orthorhombic HfSnO4 [Cmmm, no. 65], at 8 gigapascals by r2SCAN+rVV10 (remark: doubtful: it includes the strain energy of another functional's geometry) → enthalpy relative to the I41/a phase -4.100 meV per atom
fluorite-type silica [Fm-3m, no. 225] by DFT (PBE) → E_f -1.5 eV/atom; vs experiment: SiO2 (alpha quartz, P3121): formation enthalpy = -910.7 kJ/mol (single crystal, 298.15 K)
rock-salt hafnium nitride by DFT (LDA) → cell volume per atom 11 Å^3/atom; vs experiment: volume = 11.53 Å³/atom (diffraction)
MoN [P63/mmc], +2% biaxial strain in the (0001) plane by DFT (LDA) → cell volume per atom 10 Å^3/atom; vs experiment: unstrained MoN (P63mc): volume = 10.01 Å³/atom (diffraction)
hexagonal MoReS4 [P-6m2, no. 187] by PET-OMat-S (machine-learned potential) (remark: doubtful: it includes the strain energy of another functional's geometry) → E_f -0.6 eV/atom
β-AuCd by DFT (PBEsol) → cell volume per atom 18 Å^3/atom; vs experiment: volume = 18.30 Å³/atom (diffraction)
trigonal Ge5C3 [P3m1, no. 156] by GFN1-xTB (tight binding) → Voigt–Reuss–Hill shear modulus 19.54 GPa, Hill Young's modulus E_H 52.51 GPa, elastic modulus C11 180.3 GPa, elastic modulus C12 70.74 GPa, elastic modulus C13 12.62 GPa, elastic modulus C33 56.84 GPa
orthorhombic Si2As2O [Cmc21, no. 36] by HSE06@PBE → theoretical smallest direct gap 1.869 eV
hexagonal NiFe [P-6m2, no. 187], shear strain of +1.5% between the [1-100] and [0001] directions by TPSS → net magnetization 1.6 Bohr magnetons per atom; vs experiment: unstrained Fe0.5Ni0.5 (alloy, Fm-3m): saturation moment per atom = 1.56 μB (single crystal, 300 K, disordered, volume magnetization)
trigonal HgZnSe2 [P3m1, no. 156], shear strain of +3% between the [11-20] and [1-100] directions by DFT (PBEsol) → ΔE vs. the undeformed cell 1.161 meV per atom, shearing stress 0.502 GPa
cuprite (cuprous oxide), +1.5% [001] uniaxial strain by DFT (PBE) → theoretical bandgap 0.4 eV; vs experiment: unstrained Cu2O (Pn-3m): band gap = 2.2 eV (direct)
hexagonal GaGeN2 [P63/mmc, no. 194] by PET-OMat-S (machine-learned potential) → elastic modulus C44 50.78 GPa